First-principles data

Q: What does PBE give for TaW2Si6 [C2/m]?
A: The a is 8.605 Å, the cell length b is 3.241 Å and the lattice constant c is 9.770 Å.

Q: What does PBEsol give for LuY2LaO6 [P3m1, trigonal]?
A: The a is 3.692 Å and the lattice constant c is 11.64 Å.

Task: estimate the PBE result for KSbSe2 [P2/c, monoclinic].
Answer: a 6.685 Å, cell length b 6.632 Å, lattice constant c 13.53 Å, volumetric mass density 3.820 g cm⁻³, average nearest-neighbor distance 2.777 Å and cell angle beta (conventional cell) 112.5 deg

Task: estimate the PBEsol result for strontium copper tellurate [I4/m, tetragonal].
Answer: a 5.410 Å and lattice constant c 8.553 Å
Experiment gives it a = 5.431, c = 8.466 Å (diffraction).

Task: estimate the r2SCAN result for AlIn2As2Sb [Imm2, orthorhombic].
Answer: a 4.312 Å, cell length b 4.344 Å, lattice constant c 18.37 Å, volumetric mass density 5.099 g cm⁻³, average nearest-neighbor distance 2.606 Å and minimum nearest-neighbour distance 2.521 Å

Q: What does PBE give for a Te-for-P substitution (Te_P) in tantalum phosphide [P-6m2, hexagonal] (12.5% Te doping, -1.2% biaxial strain in the (0001) plane)?
A: The a is 3.281 Å, the lattice constant c is 3.448 Å, the mean distance between the dopant and its 6 nearest neighbours is 2.673 Å and the relative change in mean atomic volume is 2.332 %.

Q: What does r2SCAN give for Hg substituting for Ga in CuAu-ordered Ga2PAs [P-4m2] (5% Hg)?
A: The a is 3.940 Å, the lattice constant c is 5.577 Å, the mean distance between the dopant and its 4 nearest neighbours is 2.543 Å and the relative change in mean atomic volume is 0.890 %.

Task: estimate the PBEsol result for ordered W0.5Mo0.5Si2 [Cmmm, orthorhombic].
Answer: a 4.522 Å, cell length b 7.821 Å, lattice constant c 4.524 Å, volumetric mass density 8.139 g cm⁻³, average nearest-neighbor distance 2.591 Å and minimum nearest-neighbour distance 2.583 Å

Task: estimate the PBE result for GeHf5N8 [I-4, tetragonal].
Answer: a 7.568 Å and lattice constant c 7.252 Å

Task: estimate the PBE result for Tl2As2TiS6 [P-3, trigonal].
Answer: a 6.604 Å, lattice constant c 7.416 Å, volumetric mass density 4.736 g cm⁻³, average nearest-neighbor distance 2.472 Å and minimum nearest-neighbour distance 2.302 Å

Q: What does PBEsol give for B substituting for N in Sr2N [R-3m] (25% B)?
A: The a is 3.932 Å, the mean distance between the dopant and its 6 nearest neighbours is 2.751 Å and the relative change in mean atomic volume is 6.176 %.

Q: What does PBEsol give for a 2D form of PtSnS4?
A: The a is 3.593 Å, the cell length b is 6.206 Å, the average nearest-neighbor distance is 2.411 Å, the z_max − z_min of the atomic positions is 2.797 Å and the average distance between Pt and its 6 nearest neighbours is 2.384 Å.

Q: What does PBEsol give for SnCuAg2 [P21/m, monoclinic]?
A: The a is 4.871 Å, the cell length b is 4.563 Å, the lattice constant c is 5.995 Å, the volumetric mass density is 9.920 g cm⁻³, the average nearest-neighbor distance is 2.736 Å and the cell angle beta (conventional cell) is 90.15 deg.

Task: estimate the PBE result for ferroelectric LiTaO3 [R3c].
Answer: a 5.192 Å and lattice constant c 13.92 Å
In the lab, LiTaO3 (R3c) shows a = 5.143, c = 13.756 Å (single crystal).

Q: What does r2SCAN give for sodium lanthanum oxide [R-3m, rhombohedral]?
A: The a is 3.662 Å, the lattice constant c is 16.55 Å, the volumetric mass density is 5.025 g cm⁻³, the average nearest-neighbor distance is 2.484 Å and the minimum nearest-neighbour distance is 2.439 Å.

Q: What does PBE+D3(BJ) give for a Bi-for-Se substitution (Bi_Se) (next to 2 Ti and 1 Zr) in ordered Zr0.5Ti0.5Se2 [P2/m, monoclinic] (6.25% Bi doping, -1.5% biaxial strain in the (100) plane)?
A: The a is 6.086 Å, the cell length b is 3.559 Å, the lattice constant c is 6.171 Å, the mean distance between the dopant and its 3 nearest neighbours is 3.004 Å and the relative change in mean atomic volume is 1.904 %.

Q: What does PBE give for an Al-for-Zn substitution (Al_Zn) (site 2 of 2) in Zn2CdMgO4 [Pm, monoclinic] (1/8 substitution)?
A: The a is 5.418 Å, the cell length b is 3.342 Å, the lattice constant c is 5.888 Å, the mean distance between the dopant and its 4 nearest neighbours is 1.807 Å and the relative change in mean atomic volume is -0.599 %.

Q: What does PBEsol give for Hf3SrBa2O9 [P2/m, monoclinic]?
A: The a is 5.842 Å, the cell length b is 4.129 Å and the lattice constant c is 9.230 Å.

Q: What does PBEsol give for a Fe-for-Co substitution (Fe_Co) in PbCoNb [Imm2, orthorhombic] (12.5% Fe doping, +3% biaxial strain in the (110) plane)?
A: The a is 4.108 Å, the cell length b is 4.353 Å, the lattice constant c is 6.157 Å, the mean distance between the dopant and its 8 nearest neighbours is 2.614 Å and the relative change in mean atomic volume is 0.046 %.

Q: What does PBE+D3(BJ) give for H2CdO2 [P-3m1] (under +1% of biaxial strain in the (0001) plane (on the ordered crystal's own axes))?
A: The a is 3.578 Å and the lattice constant c is 4.556 Å.
As measured, unstrained H2CdO2 (CdI2 type, P-3m1) has a = 3.48, c = 4.67 Å.

Task: estimate the PBE result for Al4CoRu [R-3m, rhombohedral].
Answer: a 4.074 Å and lattice constant c 19.98 Å

Q: What does r2SCAN give for an O-for-N substitution (O_N) in Ti2CN [Pmmn, orthorhombic] (1/8 substitution)?
A: The a is 3.026 Å, the cell length b is 4.271 Å, the lattice constant c is 6.076 Å, the mean distance between the dopant and its 6 nearest neighbours is 2.213 Å and the relative change in mean atomic volume is 0.227 %.

Task: estimate the PBEsol result for fct FePt.
Answer: a 2.687 Å, lattice constant c 3.712 Å, volumetric mass density 15.54 g cm⁻³, average nearest-neighbor distance 2.656 Å and minimum nearest-neighbour distance 2.656 Å
In the lab, it shows a = 2.722, c = 3.7 Å. In the lab, FePt (tetraferroplatinum, P4/mmm) shows a density of 15.07 g/cm³.

Q: What does PBEsol give for a Cl-for-Se substitution (Cl_Se) (next to 6 Pb) in Pb3SnSe4 [Pm-3m, cubic] (6.25% Cl substitution)?
A: The a is 6.074 Å, the mean distance between the dopant and its 6 nearest neighbours is 3.112 Å and the relative change in mean atomic volume is 0.294 %.

Task: estimate the PBE result for an In-for-Al substitution (In_Al) (site 7 of 8) in Al12Hf3Sc [P4mm, tetragonal] (1/24 substitution).
Answer: a 4.022 Å, lattice constant c 17.31 Å, mean distance between the dopant and its 12 nearest neighbours 2.984 Å and relative change in mean atomic volume 1.276 %

Q: What does PBEsol give for NiFe2 [Immm, orthorhombic]?
A: The a is 2.493 Å, the cell length b is 3.402 Å, the lattice constant c is 7.788 Å, the volumetric mass density is 8.567 g cm⁻³, the average nearest-neighbor distance is 2.471 Å and the minimum nearest-neighbour distance is 2.471 Å.

Task: estimate the r2SCAN result for CsCl-type LiHg [Pm-3m].
Answer: a 3.290 Å, volumetric mass density 9.675 g cm⁻³, average nearest-neighbor distance 2.849 Å and minimum nearest-neighbour distance 2.849 Å
When it is measured, a = 3.294 Å (CsCl type (B2)).

Q: What does PBE give for a sheet of MoSeTe?
A: The a is 3.436 Å, the average nearest-neighbor distance is 2.614 Å, the z_max − z_min of the atomic positions is 3.483 Å and the average distance between Se and its 3 nearest neighbours is 2.559 Å.

Task: estimate the r2SCAN result for a Mg-for-In substitution (Mg_In) in In2CaSi2 [P4mm, tetragonal] (8.33% Mg substitution).
Answer: a 4.354 Å, lattice constant c 7.279 Å, mean distance between the dopant and its 10 nearest neighbours 3.024 Å and relative change in mean atomic volume -0.965 %

Task: estimate the rev-vdW-DF2 result for TiSeTe [P-6m2, hexagonal].
Answer: a 3.582 Å and lattice constant c 13.17 Å

Task: estimate the PBE result for a Pb-for-Al substitution (Pb_Al) in CuAu-ordered In0.5Al0.5As [P-4m2, tetragonal] (+3% (001) epitaxial strain, dopant fraction 1/8).
Answer: a 4.328 Å, lattice constant c 5.873 Å, mean distance between the dopant and its 4 nearest neighbours 2.830 Å and relative change in mean atomic volume 1.861 %

Task: estimate the PBE result for a Cs-for-Ba substitution (Cs_Ba) in ZnMgBa4As4 [I222, orthorhombic] (12.5% Cs substitution).
Answer: a 6.646 Å, cell length b 7.131 Å, lattice constant c 13.75 Å, mean distance between the dopant and its 8 nearest neighbours 3.602 Å and relative change in mean atomic volume 1.621 %